Within PBEsol+DMFT, rhombohedral Lu3MnFeSb3O14 (space group R-3m) (lattice parameters set to La3MnFeSb3O14 values) is found to have a largest lasting moment of a d shell in the paramagnet of 4.861 μB and a largest instantaneous moment of a d shell of 4.875 μB. Within DFT (LDA), tetragonal FeCo2Sn (space group P4/mmm) (remark: doubtful: it relaxed to a cell whose proportions differ from the given one's by over 8%) is found to have an orbital moment of the most magnetic element of 0.112 μB. CdRuNi2C (space group P4/mmm) (+4.5% uniaxial strain along [100]) was studied in DFT (r2SCAN), where its volume equals 12 Å³ per atom. Within SevenNet-l3i5 (machine-learned potential), Fe4CoRh (space group F-43m) is found to have a formation energy of 0.0 eV per atom. Within DFT (PBEsol), rhombohedral Al4Zr2C5 (space group R-3m) (+0.75% isotropic strain within the (10-10) plane) is found to have a density of states within about 0.4 eV of the Fermi level of 0.174 states/eV per atom, an energy relative to the unstrained cell of 1.615 meV/atom and a mean in-plane stress, positive in tension of 2.961 GPa. Within DFT (r2SCAN), OsTlBr6 (space group R-3m) (+0.75% uniaxial strain along [11-20]) is found to have a volume of 32 Å³ per atom. Within DFT (LDA), tetragonal ZnCoS2 (space group P-4m2) is found to have a formation energy of -0.3 eV per atom. Within hybrid DFT (HSE06), Cd6LaSc (space group P4/mmm) (remark: doubtful: it includes the strain energy of another functional's geometry) is found to have a formation energy of -0.3 eV per atom. orthorhombic BeAg2GeSe4 (space group Ama2) was studied in MS-PBEl (remark: doubtful: it includes the strain energy of another functional's geometry), where its energy relative to the I-4 order equals 113.4 meV/atom. rhombohedral TiAg (space group R-3m) was studied in PET-OMat-S (machine-learned potential), where its bulk modulus equals 103 GPa. moganite (silicon dioxide) (space group C2/c) (under +1.5% shear between [010] and [001]) was studied in hybrid DFT (HSE06), where its calculated smallest direct gap equals 7.973 eV. When unstrained SiO2 (P42/mnm) is measured, the optical gap is 8.75 eV (single crystal, 290 K, optical absorption threshold). Ag2ZrCl6 (space group R-3) was studied in DFT (LDA), where its volume equals 22 Å³ per atom.